First-principles data

BAs [F-43m], at the lattice parameters of BP | HSE06@PBE | calculated bandgap energy: 1.7 eV; vs experiment: unstrained BAs (cubic (zinc blende), F-43m): band gap = 1.82 eV (single crystal, 300 K, UV-visible absorption)
B2 CoAl [Pm-3m], -0.5% biaxial strain in the (001) plane | rVV10 | calculated bandgap energy: 0.0 eV; vs experiment: unstrained CoAl (Pm-3m): band gap = 0 eV (metallic, no gap)
fluorite-type PtSn2 | PW91 | calculated bandgap energy: 0.0 eV
GaP | HSE06@PBE | calculated bandgap energy: 2.2 eV; vs experiment: band gap = 2.25 eV (p-type)